Measurements on InSb (F-43m) find a highest zone-centre phonon of 179.5 cm⁻¹ (300 K, THz-TDS and far-FTIR reflectivity). PBE gives InSb (remark: without LO-TO splitting) a top zone-centre optical mode of 165 cm^-1.
PBEsol predicts that NaNbS2 [P63/mmc] (remark: without LO-TO splitting) has a top zone-centre optical mode of 419 cm^-1.
PBEsol gives MgMoN2 [P63/mmc] (+2% biaxial strain in the (0001) plane) (remark: without LO-TO splitting) a top zone-centre optical mode of 757 cm^-1.
PET-OMAD-S (machine-learned potential) predicts that As2HgO6 [P-31m] (remark: without LO-TO splitting) has a top zone-centre optical mode of 700 cm^-1.